Calculated properties

Crystal & Space group & System & Functional & Remark & Result & measured \\
\hline
B2 FeCo & Pm-3m & - & PBE & - & density of states within about 0.2 eV of the Fermi energy 0.723 states/eV per atom; mean Fermi velocity ⟨v$_{F}$⟩ 3.820 10⁵ m/s; spin polarization near E$_{F}$ -56.58 %; maximum local spin moment 2.781 Bohr magnetons & ordered moment = 2.9 μB (for Fe) \\
intermetallic Fe$_{5}$Pd$_{2}$PtNi$_{2}$ & P4mm, no. 99 & - & LDA & doubtful: it includes the strain energy of another functional's geometry & formation energy 0.03 eV per atom & - \\
gold zinc tin oxide (Au$_{2}$ZnSnO$_{4}$) & P$\bar{3}$m1, no. 164 & - & PBEsol & - & formation energy -0.72 eV per atom & - \\
Sn2SSe3 & P-3m1 & on the lattice of Mo2SSe3 & PBE & - & calculated band-gap energy 0.00 eV & - \\
BeBrCl & Pbam, no. 55 & -3% strain along [001], no Poisson relaxation & PBE+D3(BJ) & - & static relative permittivity 3.8 & - \\
In3Cu5O4 & Pm & at 2 GPa & PBE & - & mean atomic volume 15.9 A^3/atom & - \\
Zn$_{2}$Cd$_{4}$SeTe$_{5}$ & Pmm2, no. 25 & - & revPBE & - & calculated band-gap energy 0.88 eV & - \\
TaNbN & P3m1 & - & PET-OMat-S (machine-learned potential) & - & formation energy -0.82 eV per atom & - \\
zirconium niobium carbide (Zr$_{3}$NbC$_{4}$) & R$\bar{3}$m, no. 166 & - & vdW-DF-cx & - & density of states within about 0.2 eV of the Fermi energy 0.273 states/eV per atom & - \\
SbB$_{2}$N$_{3}$ & P$\bar{6}$m2, no. 187 & - & rev-vdW-DF2 & - & mean atomic volume 10.4 A^3/atom & - \\
Ti3Cr2Mn7 & P-3m1 & - & PBE & - & formation energy -0.02 eV per atom & - \\
barium oxide (BaO$_{2}$) & Cmmm, no. 65 & - & MACE-MPA-0 (machine-learned potential) & doubtful: it relaxed to a cell whose proportions differ from the given one's by over 8% & total-energy difference E − E_I4/mmm 143.9 meV atom⁻¹ & - \\
intermetallic CoAu$_{2}$Cu$_{3}$ & P2/m, no. 10 & +0.5% (001) biaxial strain & PET-OMat-S (machine-learned potential) & - & mean atomic volume 13.9 A^3/atom & - \\
Sn$_{3}$GeSi$_{2}$ & P3m1, no. 156 & +1% biaxial strain parallel to (10$\bar{1}$0), zero out-of-plane strain & SevenNet-l3i5 (machine-learned potential) & - & strain energy 1.959 meV atom⁻¹; mean in-plane stress σ$_{∥}$ (positive = tensile) 1.087 GPa & - \\
cubic perovskite SrTiO$_{3}$ & - & - & LDA & - & calculated band-gap energy 1.80 eV & band gap = 3.2 eV (298 K) \\
antifluorite Mg$_{2}$Ge & Fm$\bar{3}$m, no. 225 & at 1 gigapascals & LDA & doubtful: the gap is so narrow that the bands may be inverted & hole eff. mass (directional harmonic avg.) 0.171 m_e & Mg2Ge (CaF2 type, Fm-3m) at ambient pressure: hole mass = 0.31 m_e (two degenerate upper valence bands, single value) \\
GeSi$_{7}$ & P$\bar{4}$3m, no. 215 & -1.2% (001) biaxial strain & LDA & - & calculated min. direct gap 0.169 eV & - \\
Ga3In2N5 & R-3m & - & PBE & - & crystal density 7.656 g/cm^3; nearest-neighbor distance averaged over all atoms 2.197 Å; cell parameter a 3.144 Å; cell length c 38.69 Å; Ga-site bond length averaged over the 6 nearest neighbours 2.172 Å & - \\
GaAlAsP & Cm & +3% uniaxial strain along [100], other dimensions held & PBE+D4 & - & calculated min. direct gap 1.314 eV & - \\
η-AuSn$_{4}$ & Ccce, no. 68 & - & r2SCAN & doubtful: it includes the strain energy of another functional's geometry & formation energy 0.02 eV per atom & AuSn4 (Aea2): formation enthalpy = -39.5 kJ/mol (solution calorimetry) \\
MoVS4 & P-6m2 & at 0.5 GPa & vdW-DF-cx & - & mean atomic volume 17.0 A^3/atom & - \\
Ta2O5 & Cmmm & +1.5% uniaxial strain along [100] & PBEsol & - & hole eff. mass (directional harmonic avg.) 2.181 m_e; strain energy 2.398 meV atom⁻¹; longitudinal stress in uniaxial tension (+) or compression (−) 3.932 GPa & - \\
Th2S3-type Ti2O3 & Pnma & +3% biaxial strain in the (001) plane & PBE & - & strain energy 21.91 meV atom⁻¹; mean in-plane stress σ$_{∥}$ (positive = tensile) 12.36 GPa & - \\
TiV3O8 & C2/m & +2.25% shear strain between [100] and [010] & MS2 & - & net magnetization 0.25 Bohr magnetons per atom & - \\